[r2SCAN+rVV10] thorium monoantimonide (ThSb), (001) film, about 13 Å thick, with arsenic in place of the outermost antimony: vacuum work function = 3.14 eV
[vdW-DF-cx] ordered W₀.₅Mo₀.₅ in Cmmm, (100)-oriented surface, film 11.1 angstroms in thickness: vacuum work function = 3.51 eV
[GGA-PBEsol] Al₂NiRu in P4/mmm, (110)-oriented surface, film 8.4 angstroms in thickness: vacuum work function = 4.90 eV
[LDA] orthorhombic nickel monogermanide, (100)-oriented surface, film 13.5 angstroms in thickness: vacuum work function = 4.88 eV
[LDA] Ni₃Fe₂ in C2/m, (100)-oriented surface, film 7.1 angstroms in thickness: vacuum work function = 4.70 eV
[PBE+D3(BJ)] GaTe, Sb substituting for Te in a sheet, 1 in 18: vacuum work function = 5.09 eV
[GGA-PBEsol] hcp elemental cadmium, (10-10)-oriented surface, film 12.7 angstroms in thickness: vacuum work function = 4.21 eV; vs lab value: Cd (P63/mmc): work function = 4.08 eV
[GGA-PBE] MoTiN₂ in P-3m1, (10-10)-oriented surface, film 7.3 angstroms in thickness: vacuum work function = 4.15 eV
[LDA] PbTaSe₂ in P-6m2, (11-20)-oriented surface, film 8.5 angstroms in thickness: vacuum work function = 4.37 eV
[GGA-PBE] TaNbN2 in Imm2, (100) surface, 8.7 Å film: vacuum work function = 4.28 eV
[r²SCAN] rocksalt hafnium(III) nitride in Fm-3m, (001)-oriented surface, film 13.5 angstroms in thickness (remark: doubtful): vacuum work function = 2.10 eV; vs lab value: HfN (Fm-3m): work function = 3.7 eV
[GGA-PBE] AgLi₂ in R3m, (11-20)-oriented surface, film 4.4 angstroms in thickness: vacuum work function = 2.86 eV